Task: estimate the PET-OMat-S (machine-learned potential) result for Hg3Zn5Se8 (space group P3m1) (remark: without LO-TO splitting).
Answer: ω$_{max}$(Γ) 218 cm⁻¹

Task: estimate the GGA-PBEsol result for hexagonal Zn$_{2}$MgO$_{3}$ (space group P6$_{3}$mc).
Answer: D$_{calc}$ 4.738 g cm⁻³, mean distance to the closest neighbouring atom 1.973 Å, a-axis length 3.256 Å and cell length c 15.51 Å

Q: What does GGA-PBEsol give for tetragonal Hf$_{2}$LaNaO$_{6}$ (space group I$\bar{4}$2m) (remark: doubtful)?
A: The ΔH$_{f}$ is -3.26 eV atom⁻¹.

Task: estimate the LDA result for Y2HfSiO7 (space group Cm) (+1% uniaxial strain along [001]).
Answer: E(ε) − E(0) 0.357 meV atom⁻¹ and σ (uniaxial, tension positive) 0.951 GPa

Q: What does LDA give for GaInN2 (space group P3m1)?
A: The D$_{calc}$ is 6.755 g cm⁻³, the mean distance to the closest neighbouring atom is 1.977 Å, the a-axis length is 3.324 Å, the cell length c is 5.460 Å and the average of the 4 shortest interatomic distances from the Ga site is 1.981 Å.

Q: What does LDA give for orthorhombic Ti$_{3}$NbO$_{8}$ (space group Pmm2) (under biaxial strain of +4.5% in the (100) plane)?
A: The N(E) within ~0.4 eV of E$_{F}$ is 0.520 states/eV per atom.

Task: estimate the PET-OMat-S (machine-learned potential) result for orthorhombic Mo$_{2}$W$_{2}$Nb$_{3}$ (space group Fmm2).
Answer: mean atomic volume 16.9 Å3/atom

Task: estimate the GGA-PBEsol result for tetragonal Sn$_{2}$GeSiO$_{8}$ (space group I$\bar{4}$).
Answer: theoretical band-gap energy 1.16 eV

Task: estimate the r2SCAN+rVV10 result for hexagonal CaZnGeBi$_{2}$ (space group P$\bar{6}$m2).
Answer: N(E) within ~0.2 eV of E$_{F}$ 0.388 states/eV per atom

Task: estimate the GGA-PBE result for monoclinic zirconium titanate (space group C2/m) (under biaxial strain of -0.5% in the (001) plane).
Answer: theoretical direct gap E$_{g}$,dir 2.893 eV
In experiments on unstrained ZrTiO4 (alloy, Pbcn), the band gap is 3.65 eV (diffuse reflectance at room temperature).

Task: estimate the r²SCAN result for ZrTiH4 (space group C2/m).
Answer: theoretical band-gap energy 0.00 eV

Task: estimate the PBE0@PBE result for triclinic HfSnSiO$_{6}$ (space group P1).
Answer: theoretical direct gap E$_{g}$,dir 5.930 eV

Task: estimate the MACE-MPA-0 (machine-learned potential) result for tetragonal AlSc$_{3}$N$_{4}$ (space group I4/mmm).
Answer: mean atomic volume 10.8 Å3/atom

Q: What does GGA-PBEsol give for tetragonal Y$_{2}$Sc$_{3}$N$_{5}$ (space group I4/mmm)?
A: The mean atomic volume is 12.5 Å3/atom.

Q: What does WC give for rhombohedral SrEuAsI (space group R3m) ([1$\bar{1}$00]–[0001] shear strain: +4.5%)?
A: The magnetic moment is 1.75 μB/atom.

Q: What does GGA-PBEsol give for tetragonal Al$_{3}$RuTi$_{2}$ (space group I$\bar{4}$m2) (under biaxial strain of -1.2% in the (001) plane)?
A: The N(E) within ~0.4 eV of E$_{F}$ is 0.541 states/eV per atom, the E(ε) − E(0) is 2.714 meV atom⁻¹ and the mean in-plane normal stress in the tension-positive convention is -2.426 GPa.

Q: What does GGA-PBE give for a free-standing 2D crystal of TiHfSe$_{2}$Te$_{2}$ (strained +1% along both in-plane axes) (remark: doubtful)?
A: The work function Φ is 4.97 eV.

Q: What does GGA-PBEsol give for monoclinic W$_{3}$Hf$_{3}$C$_{5}$ (space group Cm)?
A: The mean atomic volume is 12.0 Å3/atom.

Task: estimate the SevenNet-l3i5 (machine-learned potential) result for trigonal AlGaInAs$_{3}$ (space group P3m1).
Answer: ΔH$_{f}$ -0.34 eV atom⁻¹

Q: What does TPSS give for ScPb2NbO6 (space group Pmm2)?
A: The theoretical band-gap energy is 2.43 eV.
Experimentally, ScPb2NbO6 (alloy, Pm-3m) has a band gap of 3.2 eV (optical absorption edge).

Q: What does GGA-PBEsol give for monoclinic NbTaS$_{5}$ (space group Cm)?
A: The ΔH$_{f}$ is -0.65 eV atom⁻¹.

Task: estimate the GGA-PBEsol result for a free-standing 2D crystal of HAlO$_{2}$ (+1.2% in-plane uniaxial strain perpendicular to the shortest lattice vector) (remark: doubtful).
Answer: distance from oxygen to the closest atom in its first coordination shell 0.975 Å

Q: What does MACE-MPA-0 (machine-learned potential) give for trigonal carbon dioxide (space group P3$_{1}$21) (pressurized to 4 GPa)?
A: The mean atomic volume is 7.2 Å3/atom.
In experiments on CO2 (Pa-3) at ambient pressure, the volume is 14.82 Å³/atom (150 K, diffraction).

Task: estimate the GGA-PBE result for high-temperature hexagonal CsCuCl3 (space group P63/mmc).
Answer: degree of spin polarisation around E$_{F}$ -98.53 %

Task: estimate the MACE-MPA-0 (machine-learned potential) result for orthorhombic TiZrSi$_{2}$ (space group Pmmm) (pressurized to 12 GPa) (remark: doubtful: it relaxed to a cell whose proportions differ from the given one's by over 8%).
Answer: mean atomic volume 14.7 Å3/atom

Q: What does rev-vdW-DF2 give for monoclinic In$_{4}$Ag$_{6}$AuNi (space group Cm) (under biaxial strain of -2% in the (010) plane)?
A: The N(E) within ~0.4 eV of E$_{F}$ is 0.353 states/eV per atom.

Q: What does rev-vdW-DF2 give for cubic InIr$_{3}$ (space group Pm$\bar{3}$m)?
A: The bulk modulus B$_{0}$ is 258 GPa.

Q: What does GGA-PBEsol give for cubic silicon (space group Pm$\bar{3}$m) (pressurized to 10 GPa)?
A: The bulk modulus B$_{0}$ is 150 GPa.
In the lab, Si (diamond, Fd-3m) at ambient pressure shows a bulk modulus of 98 GPa.

Q: What does PET-OMat-S (machine-learned potential) give for B2 ZnAu (space group Pm-3m)?
A: The mean atomic volume is 16.2 Å3/atom.
When ZnAu (Pm-3m) is measured, the volume is 15.48 Å³/atom (diffraction).

Q: What does GGA-PBEsol give for lithium fluoride (+0.8% strain applied along the [001] axis) (remark: doubtful)?
A: The conduction-band effective mass is 0.89 m₀.

Task: estimate the PBE+SOC result for NaCl-type strontium telluride.
Answer: theoretical band-gap energy 1.36 eV
Measurements on it find a smallest direct gap of 3.6 eV (optical spectroscopy).

Q: What does GGA-PBE give for cubic FeScS3 (space group Pm-3m) (remark: doubtful: it includes the strain energy of another functional's geometry)?
A: The ΔH$_{f}$ is -0.45 eV atom⁻¹.